How well do first-principles methods describe GdPtBi (F-43m)?

Net moment. Measurements give 2.167 μB (saturation moment per atom, single crystal, in a saturating field, 1.4 K, high-field magnetisation). Calculations give 2.336 μB/atom with DFT-r2SCAN, 2.337 μB/atom with RPBE, 0 μB/atom with r²SCAN+rVV10, 2.334 μB/atom with DFT-PBEsol, 2.344 μB/atom with HSEsol, 2.338 μB/atom with DFT-HSE06, 2.337 μB/atom with PW91+U and 2.332 μB/atom with DFT-PBE.

Highest zone-center phonon (calculated without LO-TO splitting). In the lab it is 140 cm⁻¹ (single crystal, infrared reflectivity). Calculations give 131.4 cm⁻¹ with DFT-PBEsol and 86.8 cm⁻¹ with CHGNet 0.3.0 (machine-learned potential).

Lattice constant a. In the lab it is 6.684 Å (single crystal, powder X-ray diffraction) and 6.68 Å (single crystal, X-ray diffraction). Calculations give 6.684 Å with DFT-PBEsol and 6.789 Å with DFT-PBE.